Computed values

A two-dimensional (2D) nanosheet of monoclinic BiSb$_{3}$SeTe$_{5}$ in Cm, #8 (thickness of 2 layers) was studied in HSE06@PBE, where its theoretical E$_{g}$ equals 0.57 eV.
Within LDA, a (010)-oriented surface of orthorhombic BiZn in Pbca, #61 (film thickness 7.9 Å) is found to have an E$_{vac}$ − E$_{VBM}$ of 4.57 eV.
Within PBEsol, a (010)-oriented surface of monoclinic HfZrSi$_{2}$ in P2$_{1}$/m, #11 (film thickness 7.5 Å) is found to have a density of electronic states g(E) within roughly 0.2 eV on either side of the Fermi level of 0.463 states/eV per atom.
Within GFN1-xTB (tight binding), Si7Ge in P-43m is found to have a bulk modulus B$_{0}$ of 82 GPa.
Within rVV10, neutral Al on the Ni site (Al$_{\mathrm{Ni}}$) in cubic AlNi$_{2}$Ga in Fm$\bar{3}$m, #225 (32-atom host supercell) is found to have a density of electronic states g(E) within roughly 0.4 eV on either side of the Fermi level of 0.391 states/eV per atom.
orthorhombic ZnMg$_{3}$F$_{8}$ in Immm, #71 was studied in PBEsol, where its E$_{f}$ equals -3.23 eV/atom.
A (010)-oriented surface of orthorhombic Cd$_{2}$BeSSe$_{2}$ in Imm2, #44 (film thickness 18.4 Å) was studied in SCAN, where its E$_{vac}$ − E$_{VBM}$ equals 5.66 eV.
Neutral S on the Sb site (S$_{\mathrm{Sb}}$) in trigonal K$_{2}$Sb$_{2}$ZrS$_{6}$ in P$\bar{3}$, #147 (33-atom host supercell) was studied in PBE, where its total spin moment m$_{s}$ of the cell equals 1 Bohr magnetons and its largest on-site spin moment equals 0.170 Bohr magnetons.
A (110)-oriented surface of orthorhombic NiCoFe$_{2}$B$_{2}$ in Fmm2, #42 (film thickness 5.4 Å) was studied in PBE, where its density of electronic states g(E) within roughly 0.2 eV on either side of the Fermi level equals 0.787 states/eV per atom, its near-E$_{F}$ spin polarization equals -51.50 % and its largest on-site spin moment equals 2.778 Bohr magnetons.
A (11$\bar{2}$0)-oriented surface of trigonal PtCs$_{2}$C$_{2}$ in P$\bar{3}$m1, #164 (film thickness 5.8 Å) was studied in HSE06@PBE, where its E$_{vac}$ − E$_{VBM}$ equals 1.84 eV.
Within PBEsol, Si2SnC in P31m (remark: doubtful: the gap is so narrow that the bands may be inverted) is found to have an effective mass of electrons of 0.34 m_e.
Within PBE, a neutral Ta interstitial (Ta$_{\mathrm{i}}$) in monoclinic NbTa$_{5}$N$_{3}$ in Cm, #8 (27-atom host supercell) is found to have a density of electronic states g(E) within roughly 0.4 eV on either side of the Fermi level of 0.435 states/eV per atom.
Within PBEsol, rock-salt lanthanum arsenide is found to have a theoretical E$_{g}$ of 0.00 eV.
A substitutional Pb impurity at the In site (Pb$_{\mathrm{In}}$) in rhombohedral AlGa$_{2}$InO$_{6}$ in R3, #146 (site fraction 1/4) was studied in LDA (remark: doubtful), where its total spin moment m$_{s}$ of the cell equals 0.926 Bohr magnetons.
A substitutional I impurity at the Te site (I$_{\mathrm{Te}}$) (site 1 of 2) in trigonal Cd$_{6}$S$_{3}$SeTe$_{2}$ in P3m1, #156 (site fraction 1/6) was studied in PBE, where its ΔE$_{sub}$ equals 0.28 eV.
In4Al2As5Sb in P1 was studied in r2SCAN, where its cell parameter a equals 4.267 Å, its unit cell dimension b equals 7.402 Å and its c lattice constant equals 11.29 Å.
In experiments on WSSe (P3m1), the optical gap is 1.9 eV (film, 1 layer, 0 K, photoluminescence). Within HSE06@PBE, the neutral S vacancy (V$_{\mathrm{S}}$) (site 2 of 2) in hexagonal WSSe in P$\bar{6}$m2, #187 (36-atom host supercell) is found to have a theoretical largest eigenvalue gap in the neighborhood of the Fermi level of 0.904 eV and a theoretical energy gap between occupied and unoccupied states of 0.904 eV.
Within PBE+D3(BJ), monoclinic Sb$_{4}$SeTe$_{5}$ in Cm, #8 is found to have a hole eff. mass (directional harmonic avg.) of 0.219 m_e.
Within PBEsol, orthorhombic InY$_{3}$N$_{4}$ in Pmmm, #47 (remark: doubtful) is found to have an ε$_{s}$ of 59.1.
Within PET-OMat-S+D3(BJ) (machine-learned potential), HfSn2S6 in R-3 is found to have a second-order elastic constant C$_{44}$ of 11.99 GPa and a ν (Hill average) of 0.260.
orthorhombic ReWB in Fmmm, #69 was studied in PBEsol (remark: doubtful: it includes the strain energy of another functional's geometry), where its E$_{f}$ equals -0.25 eV/atom.
Within PBE+D3(BJ), BiInSb2Te6 in Cm is found to have an atomic volume of 31.6 Å3/atom.
Within optB88-vdW, a sheet of FeCoO4 in P2/m (1 layer) is found to have an E$_{f}$ of -1.23 eV/atom.
The neutral Se vacancy (V$_{\mathrm{Se}}$) (site 3 of 3) in monoclinic Se$_{5}$S in C2, #5 (in the selenium-rich limit, using a cell of 36 atoms) was studied in revPBE+D3(BJ) (remark: doubtful: it includes the strain energy of another functional's geometry), where its ΔE$_{f}$ equals 1.51 eV.
In the lab, undoped MgLiP (F-43m) shows an optical gap of 2.43 eV (taken as a direct gap, at an unstated temperature). A substitutional As impurity at the P site (As$_{\mathrm{P}}$) in half-Heusler MgLiP in F$\bar{4}$3m, #216 (site fraction 1/16) was studied in HSE06@PBE, where its theoretical largest eigenvalue gap in the neighborhood of the Fermi level equals 2.156 eV and its theoretical energy gap between occupied and unoccupied states equals 2.156 eV.
Within PBEsol, orthorhombic Al$_{3}$NiRu$_{2}$ in Cmmm, #65 is found to have an atomic volume of 12.8 Å3/atom.
Within PBE0@PBE, monoclinic AlInPAs in Pm, #6 is found to have a theoretical E$_{g}$ of 2.39 eV.
Neutral Te on the Pb site (Te$_{\mathrm{Pb}}$) (site 2 of 4) in monoclinic CdPb$_{4}$STe$_{4}$ in Cm, #8 (30-site supercell, all Δμ = 0 relative to the elemental phases) was studied in optB88-vdW (remark: doubtful: it includes the strain energy of another functional's geometry), where its ΔE$_{f}$ equals 2.01 eV.
Within PBE, a (110)-oriented surface of delta′-dititanium nitride (film thickness 5.8 Å) is found to have a density of electronic states g(E) within roughly 0.2 eV on either side of the Fermi level of 0.982 states/eV per atom.
Within PBE, a (100)-oriented surface of rutile-type rhodium dioxide (film thickness 6.7 Å) is found to have a work function of 6.38 eV.
Within PBE, a (001)-oriented surface of orthorhombic Fe$_{3}$Mn$_{2}$ in Immm, #71 (film thickness 18.8 Å) (remark: doubtful) is found to have a mean nearest-neighbour (NN) spacing of 2.433 Å, a slab thickness between the outermost nuclei of 17.30 Å and a shortest interatomic distance of 2.353 Å.
A substitutional N impurity at the O site (N$_{\mathrm{O}}$) (next to 2 Ge and 1 Si) in orthorhombic GeSiO$_{4}$ in Cmmm, #65 (site fraction 1/16) was studied in PBE, where its total spin moment m$_{s}$ of the cell equals 0.999 Bohr magnetons and its largest on-site spin moment equals 0.536 Bohr magnetons.